| Crystal | Space group | System | Functional | Remark | Result | observed |
|---|---|---|---|---|---|---|
| Y3Cu2Al7 | R-3m | (02-21) surface | r²SCAN | - | E_surf 1.38 J m-2 | - |
| monoclinic LaTaO4 | P21/c | - | HSE | - | cell volume per atom 13.6 Å3/atom | volume 13.58 Å³/atom (diffraction) |
| Au3In20NbSe32 | Cm | - | r2SCAN+rVV10 | - | bulk modulus 31 GPa | - |
| zinc telluride | F4̄3m | - | r²SCAN | - | ΔE_f -0.57 eV per atom | formation enthalpy -120 kJ/mol (zincblende (B3), 298 K) |
| LiNbO3-type zinc metastannate | - | N in an interstitial position | the study of a defect (r2SCAN, against HSE06's band edges) | - | defect formation energy at mid-gap under the most favorable growth conditions 5.03 eV; energy to form the interstitial from its elemental reservoir at a mid-gap Fermi level 4.00 eV | - |
| TbCu₄Al₈ (310) | I4/mmm | - | r²SCAN | - | E_surf 1.34 J m-2 | - |
| MgAuZn₂ | Cmcm | neutral missing Mg atom | r²SCAN | - | change in net spin moment caused by a single vacancy 0.00 μ_B | - |
| CaGe | Cmcm | - | GGA-PBEsol | - | net magnetic moment μ 0.00 μB/atom | - |
| NaCl-type thulium nitride | - | - | r²SCAN | - | density 11.11 g/cm^3 | density 10.78 g/cm³ (X-ray density) |
| Fe3Co5 | Cmmm | - | the RPA on formation and cohesion (on r2SCAN's orbitals) | from ferromagnetic hcp Co | formation energy in the random phase approximation -0.06 eV per atom | - |
| Fe₂Zn | P3̄m1 | - | r²SCAN | - | rigidity modulus 63 GPa; modulus of elasticity in tension 165 GPa | - |
| osmium disilicide (110) | Cmce | - | r²SCAN | - | E_surf 1.68 J m-2 | - |
| YMgCu₄ | F4̄3m | - | r²SCAN | - | cell volume per atom 15.3 Å3/atom | - |
| Bi2Sn3O9 | P63/m | - | HSE | - | cell volume per atom 18.5 Å3/atom | - |
| indium(III) antimonide | P4/nmm | - | r2SCAN+rVV10 | - | rigidity modulus 17 GPa; modulus of elasticity in tension 43 GPa | InSb (F-43m): shear modulus 22.1 GPa (isotropic average of measured elastic constants); InSb (zincblende, F-43m): Young's modulus 61.9 GPa (isotropic polycrystal average) |
| Hf₂CuAl₃ (101̄4) | R3̄m | - | r²SCAN | - | E_surf 2.03 J m-2 | - |
| Mg7PdSc16O32 | P-43m | (100) surface | r²SCAN | - | E_surf 1.18 J m-2 | - |
| CaBe2Ge2-type SrPd₂Sb₂ (111) | - | - | r2SCAN+rVV10 | - | E_surf 0.94 J m-2 | - |
| CePdSb | P6₃/mmc | - | r²SCAN | without spin-orbit coupling | computed E_g 0.07 eV | - |
| CaNi₂As₂ | I4/mmm | - | r²SCAN | - | bulk modulus 93 GPa | - |
| ScNbSi | P4/nmm | - | revTPSS | - | computed E_g 0.00 eV | - |
| MgSi₂B₂O₈ | P1̄ | - | r2SCAN+rVV10 | - | ΔE_f -2.72 eV per atom | - |
| PbNb2O6 | C2/c | - | r²SCAN | - | cell volume per atom 13.2 Å3/atom | PbNb2O6 (R3m): volume 13.62 Å³/atom (diffraction) |
| Ta₂NiSe₇ | C2/m | - | r2SCAN+rVV10 | - | exfoliation energy (E_exf) 23.3 meV Å⁻²; E_exf (no vdW term) 5.25 meV Å⁻² | - |